Simulation summary

formula, symmetry, system, measured, method, remark, result
C5H8BrIN2OTe, P-1, -, -, SevenNet-l3i5+D3(BJ) (machine-learned potential), -, mean atomic volume 13.4 A^3/atom
hexagonal Sr₃Sb₂P, #189, -, -, r²SCAN, -, formation energy per atom -1.17 eV atom⁻¹
NbRh2, Fd-3m, -, -, LDA, -, formation energy per atom -0.18 eV atom⁻¹
rhombohedral GeBi₂Te₄, #166, +1% (101̄0) biaxial strain, unstrained GeBi2Te4 (R-3m): band gap 0.2 eV, DSH, -, calculated band-gap energy 0.94 eV
rhombohedral Pb₂Zn₅S₇, #160, -, -, GGA-PBEsol, -, mean atomic volume 22.4 A^3/atom
In3GaAs2Sb2, Amm2, -1% biaxial strain in the (010) plane, -, N12, -, mean atomic volume 29.5 A^3/atom
monoclinic Ru₂Co₃Ni, #6, 3 GPa, -, r²SCAN, -, magnetization M 1.07 μ_B/atom
orthorhombic ZrCuAl, #74, -, -, EAM (force field), -, "G_VRH 33.23 GPa; modulus of elasticity (Hill average) 90.31 GPa; Poisson's ratio (Voigt–Reuss–Hill average) 0.359; speed of sound (longitudinal, polycrystalline) 4.964 km/s; aggregate shear-wave velocity VS 2.329 km/s; ΘD (elastic) 307.1 K"
hexagonal Cs₆AgAuSe₂, #187, -, -, GGA-PBEsol, -, "frequency of the lowest Γ-point optical mode (negative values denote imaginary frequencies) -25.69 cm⁻¹; relative permittivity εr (electronic contribution, averaged over directions) 4.107; polarization-averaged long-wavelength refractive index 2.027"
monoclinic ordered Zn₄Al₀.₅Ga₀.₅, #12, -1.5% (001) biaxial strain, -, r2SCAN+D4, -, DOS within ~0.2 eV of EF 0.283 states/eV per atom; mean in-plane stress σ∥ (positive = tensile) -1.345 GPa
La2FeSn, Pnma, -, -, GGA-PBEsol, -, theoretical density 7.083 g/cm³; mean nearest-neighbour (NN) spacing 2.669 Å; lattice parameter a 8.633 Å; unit-cell parameter b 4.069 Å; unit-cell parameter c 12.08 Å; mean bond length between the Fe site and its 9 nearest neighbours 2.806 Å
tetragonal MnFe₂MgN, #123, -, -, HSE06, -, DOS within ~0.2 eV of EF 0.226 states/eV per atom; near-EF spin polarization -72.74 %; largest single-site spin moment (m_max) 3.133 μB
monoclinic Li₂CdSiS₃Te, #8, -, -, r²SCAN, -, formation energy per atom -1.00 eV atom⁻¹
PbBiSe2F, P4/nmm, -, -, HSE06, -, calculated band-gap energy 1.18 eV
trigonal Zn₃Al₃Si₂TaO₁₄, #150, -, -, r2SCAN-L, -, mean atomic volume 10.7 A^3/atom
rhombohedral YRhH₆, #166, -2% uniaxial strain parallel to [0001], -, PBE0, -, calculated band-gap energy 2.65 eV
monoclinic cobalt phosphosulfide (CoPS), #14, -, "CoPS (pyrite-type derivative, tetragonal): density 5.08 g/cm³ (298 K, X-ray density)", HSE06, -, theoretical density 5.085 g/cm³; mean nearest-neighbour (NN) spacing 2.168 Å; lattice parameter a 5.543 Å; unit-cell parameter b 5.377 Å; unit-cell parameter c 5.513 Å; lattice angle β of the conventional cell 104.2 °
cubic palladium monogermanide (PdGe), #216, -, PdGe (Pnma): volume 15.75 Å³/atom (diffraction), GGA-PBEsol, -, mean atomic volume 21.3 A^3/atom
tetragonal Zr₂HgSn, #123, -, -, PET-OMat-S (machine-learned potential), -, formation energy per atom -0.30 eV atom⁻¹
rhombohedral NaAg₂AlCl₆, #146, "(101̄0) plane strained biaxially by +2.4%, remaining dimensions unchanged", -, GGA-PBEsol, -, orientationally averaged effective hole mass (harmonic average) 3.604 m₀; total energy per atom referenced to zero strain 3.721 meV per atom; mean in-plane stress σ∥ (positive = tensile) 1.533 GPa
orthorhombic TaNi₂B₄, #71, -, -, HSE12, -, mean atomic volume 8.5 A^3/atom
monoclinic ordered NiSe₁.₅S₀.₅, #12, "ordering with C2/m symmetry, 29% of pairs unlike", -, LDA, -, DOS within ~0.4 eV of EF 0.493 states/eV per atom
trigonal ordered Ga₀.₅Al₀.₅Te₀.₁₂₅Se₀.₈₇₅, #156, -, -, r2SCAN+D3(BJ), -, formation energy per atom -0.70 eV atom⁻¹
triclinic C₆H₇BrO₃, #1, -, -, r²SCAN, doubtful: it includes the strain energy of another functional's geometry, formation energy per atom -0.27 eV atom⁻¹